defect chalcopyrite ZnAl2Se4; r2SCAN+rVV10; atomic volume: 23.8 A^3/atom; vs experiment: volume = 23.58 Å³/atom (diffraction)